Simulation summary

titania (anatase); B3LYP; calculated Eg (direct) 4.161 eV [expt.: smallest direct gap 3.5 eV (anatase)]
lutetium europium germanide (LuEu2Ge3) [Fddd]; PBE+U; cell length a 9.302 Å; b-axis length 16.13 Å; lattice parameter c 16.72 Å
zirconium molybdenum selenide (ZrMoSe4), nanosheet, +2% in-plane uniaxial strain perpendicular to the shortest lattice vector; revPBE; density of states within about 0.2 eV of the Fermi energy 0.528 states/eV per atom
LiInSi2O6 [Pmm2]; PBEsol; atomic volume 10.3 Å^3/atom [expt.: LiInSi2O6 (C2/c): volume 11.19 Å³/atom (diffraction)]
Zr3GeO8 [P-4m2]; MACE-MPA-0+D3(BJ) (machine-learned potential); formation energy per atom -3.01 eV/atom
sodium lanthanum zirconium oxide (NaLaZr2O6) [Amm2]; LDA; cell length a 8.219 Å; b-axis length 5.700 Å; lattice parameter c 5.778 Å; D_calc 5.402 g/cm^3; mean NN distance 2.108 Å; shortest Zr nearest-neighbor distance 2.014 Å
Hg2O [Pn-3m], at 2 GPa; r2SCAN; atomic volume 22.5 Å^3/atom
ZrVSiGe [Pmm2], (001)-plane biaxial strain: -2.4%; rSCAN; calculated energy gap 0.00 eV
Ti-Ga compound Ti2Ga [P6_3/mmc]; LDA; lowest optical phonon frequency at Γ (imaginary shown as negative) 108.9 cm^-1
MnP-type iron monophosphide [Pnma], (010)-plane biaxial strain: +3%; PBEsol; magnetization M 0.00 μB/atom
Al2BN3, sheet, +2% biaxial strain in its plane; PBEsol; IP 5.41 eV
Zr2CN [P4/mmm]; PBEsol; D_calc 7.050 g/cm^3; mean NN distance 2.306 Å; cell length a 3.263 Å; lattice parameter c 4.611 Å; Zr-site bond length averaged over the 6 nearest neighbours 2.307 Å